## MnCu₄Al in Cmmm
r²SCAN results
modulus of elasticity in shear: 44.9 GPa
Young's modulus: 122 GPa
lateral contraction ratio ν: 0.36
density: 7.52 g cm⁻³
bulk modulus: 141 GPa
universal elastic anisotropy index: 23

## LiNH₂SO₃ in Pca2₁
r²SCAN results
modulus of elasticity in shear: 14.0 GPa
Young's modulus: 32.1 GPa
lateral contraction ratio ν: 0.15
density: 2.02 g cm⁻³
bulk modulus: 15.1 GPa
universal elastic anisotropy index: 0.81

## Ca₂Mg₃Ag in P6₃/mmc
r²SCAN results
modulus of elasticity in shear: 18.4 GPa
Young's modulus: 47.1 GPa
lateral contraction ratio ν: 0.28
density: 2.78 g cm⁻³
bulk modulus: 36.1 GPa
universal elastic anisotropy index: 0.00

## Nd₃NS₃ in Pnma
r²SCAN results
modulus of elasticity in shear: 32.5 GPa
Young's modulus: 82.6 GPa
lateral contraction ratio ν: 0.27
density: 5.53 g cm⁻³
bulk modulus: 57.1 GPa
universal elastic anisotropy index: 0.36

## MgAlF₅ in C2/c
r²SCAN results
modulus of elasticity in shear: 45.7 GPa
Young's modulus: 118 GPa
lateral contraction ratio ν: 0.29
density: 3.17 g cm⁻³
bulk modulus: 93.6 GPa
universal elastic anisotropy index: 3.2

## SrPtSn₃ in I4mm
r²SCAN results
modulus of elasticity in shear: 22.3 GPa
Young's modulus: 60.5 GPa
lateral contraction ratio ν: 0.36
density: 8.07 g cm⁻³
bulk modulus: 70.2 GPa
universal elastic anisotropy index: 0.04

## C₁₂H₁₂FeO₆ in P2₁/c
r²SCAN+rVV10 results
modulus of elasticity in shear: 14.6 GPa
Young's modulus: 38.1 GPa
lateral contraction ratio ν: 0.30
density: 1.78 g cm⁻³
bulk modulus: 18.9 GPa
universal elastic anisotropy index: 7.4

## Cu2CdGeTe4 in I-42m
r²SCAN+rVV10 results
modulus of elasticity in shear: 22.6 GPa
Young's modulus: 59.5 GPa
lateral contraction ratio ν: 0.32
density: 6.06 g cm⁻³
bulk modulus: 54.4 GPa
universal elastic anisotropy index: 0.83
lab value: density 6.05 g/cm³ (tetragonal)

## BaWO₄ in P2₁/c
r²SCAN results
modulus of elasticity in shear: 32.7 GPa
Young's modulus: 84.2 GPa
lateral contraction ratio ν: 0.29
density: 7.18 g cm⁻³
bulk modulus: 57.0 GPa
universal elastic anisotropy index: 1.5
lab value: BaWO4 (scheelite, I41/a): bulk modulus 52 GPa (300 K, powder x-ray diffraction under pressure); BaWO4 (tetragonal, I41/a): density 6.35 g/cm³

## babingtonite (Ca₂Fe₂Si₅O₁₄(OH))
r²SCAN+U results
modulus of elasticity in shear: 54.1 GPa
Young's modulus: 138 GPa
lateral contraction ratio ν: 0.27
density: 3.38 g cm⁻³
bulk modulus: 97.9 GPa
universal elastic anisotropy index: 0.60
lab value: density 3.36 g/cm³ (babingtonite, approximate, natural mineral)

## SrAsO₃ in P1
r²SCAN results
modulus of elasticity in shear: 21.5 GPa
Young's modulus: 57.3 GPa
lateral contraction ratio ν: 0.33
density: 4.16 g cm⁻³
bulk modulus: 53.1 GPa
universal elastic anisotropy index: 2.0

## ThSe₃ in P2₁/m
r²SCAN+rVV10 results
modulus of elasticity in shear: 16.7 GPa
Young's modulus: 42.6 GPa
lateral contraction ratio ν: 0.28
density: 6.70 g cm⁻³
bulk modulus: 28.6 GPa
universal elastic anisotropy index: 1.4
lab value: density 6.77 g/cm³ (ZrSe3 type, X-ray density from lattice parameters, X-ray diffraction)

## Mn₃CrSe₆ in R3
r²SCAN results
modulus of elasticity in shear: 28.2 GPa
Young's modulus: 75.0 GPa
lateral contraction ratio ν: 0.33
density: 5.49 g cm⁻³
bulk modulus: 72.6 GPa
universal elastic anisotropy index: 0.05

## CrFeB in Ima2
r²SCAN results
modulus of elasticity in shear: 169 GPa
Young's modulus: 400 GPa
lateral contraction ratio ν: 0.18
density: 7.17 g cm⁻³
bulk modulus: 211 GPa
universal elastic anisotropy index: 0.10

## Sr₃LaBi₃ in P2₁3
r²SCAN+rVV10 results
modulus of elasticity in shear: 23.5 GPa
Young's modulus: 58.3 GPa
lateral contraction ratio ν: 0.24
density: 6.75 g cm⁻³
bulk modulus: 37.5 GPa
universal elastic anisotropy index: 0.29

## Ni2IrSn4 in C2/m
r²SCAN results
modulus of elasticity in shear: 52.9 GPa
Young's modulus: 139 GPa
lateral contraction ratio ν: 0.31
density: 10 g cm⁻³
bulk modulus: 124 GPa
universal elastic anisotropy index: 0.44

## Cr₄GaAlC₂ in P-6m2
r²SCAN results
modulus of elasticity in shear: 127 GPa
Young's modulus: 304 GPa
lateral contraction ratio ν: 0.19
density: 6.04 g cm⁻³
bulk modulus: 166 GPa
universal elastic anisotropy index: 0.01

## C₁₆H₁₆BLiO₂₀ in I-4
r²SCAN+rVV10 results
modulus of elasticity in shear: 7.1 GPa
Young's modulus: 17.8 GPa
lateral contraction ratio ν: 0.25
density: 1.70 g cm⁻³
bulk modulus: 11.8 GPa
universal elastic anisotropy index: 0.66

## Sc₃S₄ in Cmmm
r²SCAN results
modulus of elasticity in shear: 55.1 GPa
Young's modulus: 134 GPa
lateral contraction ratio ν: 0.21
density: 3.13 g cm⁻³
bulk modulus: 77.3 GPa
universal elastic anisotropy index: 0.28

## CaPdAs in I4₁md
r²SCAN results
modulus of elasticity in shear: 29.5 GPa
Young's modulus: 79.0 GPa
lateral contraction ratio ν: 0.34
density: 5.74 g cm⁻³
bulk modulus: 78.7 GPa
universal elastic anisotropy index: 0.19

## Zr₈Ga₄CN₃ in P-3m1
r²SCAN results
modulus of elasticity in shear: 97.3 GPa
Young's modulus: 240 GPa
lateral contraction ratio ν: 0.23
density: 6.76 g cm⁻³
bulk modulus: 150 GPa
universal elastic anisotropy index: 0.05

## MgMn2Si4O12 in C2
r²SCAN+U results
modulus of elasticity in shear: 73.4 GPa
Young's modulus: 187 GPa
lateral contraction ratio ν: 0.27
density: 3.52 g cm⁻³
bulk modulus: 137 GPa
universal elastic anisotropy index: 0.16

## BaCaCr₂O₈ in P-3m1
r²SCAN results
modulus of elasticity in shear: 18.1 GPa
Young's modulus: 48.9 GPa
lateral contraction ratio ν: 0.35
density: 3.27 g cm⁻³
bulk modulus: 55.0 GPa
universal elastic anisotropy index: 2.0

## CeRu₃B₂ in P6/mmm
r²SCAN results
modulus of elasticity in shear: 111 GPa
Young's modulus: 289 GPa
lateral contraction ratio ν: 0.30
density: 9.79 g cm⁻³
bulk modulus: 240 GPa
universal elastic anisotropy index: 0.08

## NaNdFeWO6 in P21
r²SCAN+U results
modulus of elasticity in shear: 53.7 GPa
Young's modulus: 142 GPa
lateral contraction ratio ν: 0.32
density: 6.89 g cm⁻³
bulk modulus: 132 GPa
universal elastic anisotropy index: 0.17

## Y₂Pd₂Si₃ in Cmcm
r²SCAN results
modulus of elasticity in shear: 76.4 GPa
Young's modulus: 190 GPa
lateral contraction ratio ν: 0.25
density: 6.25 g cm⁻³
bulk modulus: 125 GPa
universal elastic anisotropy index: 0.05

## La₆MgCo₂ in C2/m
r²SCAN results
modulus of elasticity in shear: 14.2 GPa
Young's modulus: 36.7 GPa
lateral contraction ratio ν: 0.29
density: 6.20 g cm⁻³
bulk modulus: 29.3 GPa
universal elastic anisotropy index: 3.6

## Sc₃Au₂Zn in P4/mmm
r²SCAN results
modulus of elasticity in shear: 44.1 GPa
Young's modulus: 116 GPa
lateral contraction ratio ν: 0.31
density: 8.62 g cm⁻³
bulk modulus: 102 GPa
universal elastic anisotropy index: 0.79

## LaSc₂MgPt₂ in P-3m1
r²SCAN results
modulus of elasticity in shear: 22.8 GPa
Young's modulus: 62.2 GPa
lateral contraction ratio ν: 0.36
density: 8.09 g cm⁻³
bulk modulus: 72.9 GPa
universal elastic anisotropy index: 0.97

## ErMoC₂ in Pnma
r²SCAN results
modulus of elasticity in shear: 118 GPa
Young's modulus: 298 GPa
lateral contraction ratio ν: 0.27
density: 9.39 g cm⁻³
bulk modulus: 213 GPa
universal elastic anisotropy index: 0.09

## HoCoC in P4₂/mmc
r²SCAN results
modulus of elasticity in shear: 68.9 GPa
Young's modulus: 178 GPa
lateral contraction ratio ν: 0.29
density: 8.74 g cm⁻³
bulk modulus: 139 GPa
universal elastic anisotropy index: 1.4

## Nb5Ga4 in P63/mcm
r²SCAN results
modulus of elasticity in shear: 100 GPa
Young's modulus: 252 GPa
lateral contraction ratio ν: 0.26
density: 8.28 g cm⁻³
bulk modulus: 171 GPa
universal elastic anisotropy index: 0.05